Computed values

| formula | symmetry | case | functional | result | experimental value |
|---|---|---|---|---|---|
| tin iron niobium oxide Sn2FeNbO6 | P4/mmm, tetragonal | - | GGA-PBEsol | density of states within about 0.2 eV of the Fermi level 0.342 states/eV per atom; largest spin moment on one atom 2.397 μB | - |
| niobium nitride NbN | I4_1md, tetragonal | - | AM05 | shear modulus (Hill average) 253.6 GPa; Young's modulus (Hill average) 610.7 GPa; elastic constant C11 744.3 GPa; elastic constant C12 159.9 GPa; elastic constant C13 158.2 GPa | NbN (hexagonal epsilon, P63/mmc): shear modulus 201 GPa (ceramic, 300 K, ultrasonic measurements); NbN (ε, hexagonal, P63/mmc): Young's modulus 480 GPa |
| TiTaCSi | P4/mmm, tetragonal | - | MACE-MPA-0 (machine-learned potential) | lowest optical phonon at the zone centre (negative if imaginary) -158.5 cm⁻¹ | - |
| WMoS4 | P-6m2 | - | DFT-LDA | volume 17.1 Å³/atom | - |
| intermetallic MgPbBi2 | P4/mmm, tetragonal | -2.4% biaxial strain in the (001) plane | GGA-PBEsol | computed band gap 0.00 eV | - |
| L10 FeNi | P4/mmm, tetragonal | - | PBE+rVV10L | density of states within about 0.2 eV of the Fermi level 0.633 states/eV per atom; mean Fermi velocity 4.659 10⁵ m/s; spin polarisation near the Fermi level -42.22 %; largest spin moment on one atom 2.612 μB | FeNi (alloy, Fm-3m): ordered moment 2.6 μB (for Fe, neutron diffuse scattering) |
| intermetallic TaMo | Cmmm, orthorhombic | - | GGA-PBEsol | lattice constant a 3.199 Å; lattice constant b 4.606 Å; lattice constant c 4.443 Å; density 14.05 g/cm³; mean distance to the nearest neighbour 2.737 Å | - |
| titanium gallium oxide TiGa3O6 | R3, rhombohedral | - | GGA-PBE | density 5.631 g/cm³; mean distance to the nearest neighbour 1.965 Å; lattice constant a 5.115 Å; lattice constant c 13.78 Å; mean distance from the Ga site to its 6 nearest neighbours 2.051 Å | - |